Calculations on blue gold (AuIn2) with SevenNet-0 (machine-learned potential) yield a V/N of 25.0 Å³ per atom. Experiment gives it a volume of 22.91 Å³/atom (diffraction).
Calculations on ordered Sr0.5Ca0.5ZrN2 in P4mm, no. 99 (on the lattice of SrCaTi2N4) with HSE06 yield an average nearest-neighbor distance ⟨d_NN⟩ of 2.032 Å and an average of the 5 shortest interatomic distances from the Zr site of 2.037 Å.
Calculations on NaLiCuPS4 in I-4 (+1.6% biaxial strain in the (001) plane) with r²SCAN yield a computed min. direct gap of 2.199 eV.
Calculations on rhombohedral BaTiO3 (-2.4% uniaxial strain along [1-100]) with PBEsol yield a strain energy E_s of 5.655 meV per atom and a σ (uniaxial, tension positive) of -6.247 GPa.
Calculations on Mg3ZnSeTe3 in R3m with PET-OMAD-S (machine-learned potential) yield a C44 of 10.60 GPa, a VRH Poisson's ratio of 0.355, a longitudinal sound velocity v_l (polycrystalline) of 3.714 km/s, a shear sound speed (polycrystalline) of 1.760 km/s and an elastic-constant Debye temperature T_D of 189.5 K.
Calculations on RuPt2 in P-3m1, no. 164 with WC yield a density of states within about 0.2 eV of the Fermi energy of 1.289 states/eV per atom and a mean carrier speed at the Fermi energy of 4.061 10⁵ m/s.
With PBEsol, we obtain for V2Zn2C in R-3m, no. 166 a bulk modulus B_0 of 138 GPa.
Calculations on Ra4S3O in C2/m, no. 12 with r²SCAN yield a V/N of 32.1 Å³ per atom.
Calculations on ZnV2O6 in Amm2 (+2% biaxial strain in the (001) plane, other dimensions held) with r²SCAN yield a softest optical mode frequency at q = 0 (negative if unstable) of 49.00 cm^-1, a one-third of the trace of the high-frequency dielectric tensor of 3.736 and a polarization-averaged long-wavelength refractive index of 1.933.
Calculations on ordered ZnS0.25Se0.5Te0.25 in Pmm2, no. 25 with r²SCAN yield a V/N of 23.3 Å³ per atom.
Calculations on Cr6O in P-31m with r²SCAN-L yield a density of states within about 0.2 eV of the Fermi energy of 1.120 states/eV per atom.
With LDA, we obtain for CdMg3S2Te2 in Pm a CBM effective mass of 0.18 m₀.
With PBEsol, we obtain for CaAg3Zn2 in Cmmm, no. 65 an electron-phonon resistivity at 300 K of 9.6 uOhm cm.
With PBEsol, we obtain for 33R-SiC in R3m, no. 160 (+3% biaxial strain in the (0001) plane, other dimensions held) a strain energy E_s of 32.98 meV per atom and an average in-plane stress (σ_xx + σ_yy)/2 (tensile > 0) of 15.95 GPa.
With HSE06, we obtain for IrRhZnGa in F-43m, no. 216 (-3% biaxial strain in the (110) plane) a V/N of 13.0 Å³ per atom.
Calculations on AgCu3In2 in P3m1 with r²SCAN yield a density of states within about 0.2 eV of the Fermi energy of 0.312 states/eV per atom, an unscreened plasma energy averaged over polarisation directions of 8.073 eV, an unscreened plasma energy in the basal plane of 8.133 eV, a Drude plasma frequency for light polarized along c of 7.950 eV, an orientation-averaged ρλ product of 8.957 10⁻¹⁶ Ω m² and a resistivity–mean free path product in the basal plane of 8.649 10⁻¹⁶ Ω m².
Calculations on ordered Sn0.5Ge0.5O2 in Cmmm, no. 65 with r²SCAN+rVV10 yield a computed E_g of 1.82 eV.
With LDA, we obtain for K2CaSn2S4 in C2/m, no. 12 (remark: doubtful: it includes the strain energy of another functional's geometry) an enthalpy of formation of -1.19 eV atom⁻¹.
With r²SCAN, we obtain for Sr3Al2S6 in I4/mmm, no. 139 a ρ_calc of 3.299 g/cm³, an average nearest-neighbor distance ⟨d_NN⟩ of 2.494 Å, an a-axis lattice constant of 4.625 Å, a lattice parameter c of 23.96 Å and an average distance from the S site to its first coordination shell of 2.356 Å.
With r²SCAN, we obtain for AgAlSiO4 in I-4, no. 82 an a-axis lattice constant of 4.991 Å, a lattice parameter c of 7.620 Å, a ρ_calc of 3.970 g/cm³ and an average nearest-neighbor distance ⟨d_NN⟩ of 1.758 Å.
With PBEsol, we obtain for RuAgGaAl in F-43m, no. 216 a bulk modulus B_0 of 163 GPa.
With r²SCAN, we obtain for Pb2In2O5 in P4/mmm, no. 123 (on the lattice of Ba2In2O5) (remark: without LO-TO splitting) a highest optical phonon frequency at Γ of 663 cm^-1.
Calculations on Au4Ni3 in I4/mmm, no. 139 with r²SCAN yield a net magnetic moment μ of 0.19 μB/atom.
Calculations on stannite Cu2ZnGeTe4 with MACE-MPA-0 (machine-learned potential) yield a softest optical mode frequency at q = 0 (negative if unstable) of 50.96 cm^-1.